Computed values

formula	space group	case	expt.	method	remark	result
B2 ruthenium monosilicide	-	-	-	DFT-PBEsol	without LO-TO splitting	ω_max(Γ) 236 cm^-1
Ge₄SSe₃	Pm	(001)-plane biaxial strain: +2%, cell clamped out of plane	GeS0.25Se0.75 (alloy, Pnma): band gap = 1.27 eV (nanostructure, diffuse reflectance)	GLLB-SC	-	theoretical E_gap 1.87 eV
SnSi₃	P3̄m1	(101̄0) plane strained biaxially by -1.5%	-	GFN1-xTB (tight binding)	-	frequency of the lowest Γ-point optical mode (negative values denote imaginary frequencies) 23.56 cm^-1
InN	F-43m	-	InN (P63mc): volume = 15.39 Å³/atom (diffraction)	AM05	-	average volume per atom 15.5 Å³/atom
AlScMgO₄	R3m	(0001)-plane biaxial strain: +1.5%, cell clamped out of plane	-	LDA (VWN)	-	theoretical lowest direct bandgap 3.976 eV
CoMnP	P6̄2m	-	-	DFT-PBE	-	crystal density 7.103 g/cm3; average nearest-neighbor distance 2.274 Å; cell length a 5.841 Å; c 3.438 Å; mean bond length between the Co site and its 4 nearest neighbours 2.243 Å
SnKPBr₂	P6̄m2	-	-	PW91	without LO-TO splitting	ω_max(Γ) 290 cm^-1
hafnium zirconate	Cmmm	-	-	DFT-PBE	-	theoretical lowest direct bandgap 3.517 eV
Li6TaNbO16	C2	-	-	DFT-PBE	-	cell length a 10.01 Å; b 5.659 Å; c 10.01 Å; crystal density 3.588 g/cm3; average nearest-neighbor distance 1.697 Å; conventional unit-cell parameter β 111.2 °
ZnBi₃N	Pm3̄m	-	-	DFT-r2SCAN	-	density of electronic states g(E) within roughly 0.2 eV on either side of the Fermi level 0.530 states/eV per atom
K3NbO8	I-42m	-	-	DFT (LDA)	-	electron band mass 2.18 m_e
Zn4Se2STe	Pm	-1.5% biaxial strain in the (010) plane	-	DFT-PBE	-	electron band mass 0.12 m_e
MgCdZnO3	P3m1	-	-	SevenNet-l3i5 (machine-learned potential)	-	average volume per atom 11.1 Å³/atom
Cd₂Pb₂S₃Se	P3m1	-	-	PET-OMat-S (machine-learned potential)	without LO-TO splitting	ω_max(Γ) 266 cm^-1
NiCo₂RuSi₈	Pmmm	+2.4% [010]/[100] shear strain	-	PET-OMat-S (machine-learned potential)	-	ΔE vs. the undeformed cell 1.547 meV/atom; shear stress component 1.563 GPa
SnC8Si	P1	P1 order with 60% unlike pairs	-	DFT-PBEsol	-	average volume per atom 8.2 Å³/atom
RuTiBa₂O₆	P4/mmm	(001) plane strained biaxially by -3%	-	DFT (LDA)	-	magnetic moment per atom 0.00 Bohr magnetons per atom
FeNi	R-3m	-	Fe0.5Ni0.5 (alloy, Fm-3m): saturation moment per atom = 1.56 μB (single crystal, 300 K, disordered, volume magnetization)	PW91	-	magnetic moment per atom 1.57 Bohr magnetons per atom
1T-platinum(IV) selenide	-	-	volume = 20.18 Å³/atom (diffraction)	rVV10	-	average volume per atom 21.8 Å³/atom
MoSnW₂Se₄Te₄	Cm	-	-	r2SCAN+rVV10	-	density of electronic states g(E) within roughly 0.4 eV on either side of the Fermi level 0.216 states/eV per atom
SnPbO₂	P4mm	[001] axis strained uniaxially by -1%	-	GLLB-SC	-	harmonic mean of the directional hole effective masses 2.752 m_e
Ba3ZnP2S	P4/mmm	at 1 GPa	-	DFT-PBE	-	cell length a 4.621 Å; c 10.83 Å; crystal density 4.102 g/cm3; average nearest-neighbor distance 2.733 Å; minimum first-shell distance around Ba 3.100 Å; distance from Ba to its farthest first-shell neighbor 3.269 Å
LuGaO₃	Imm2	-	-	RPBE	-	electron band mass 0.33 m_e
Li4SiGeO6	Cm	-1.2% uniaxial strain along [001]	-	vdW-DF2	-	electron band mass 0.64 m_e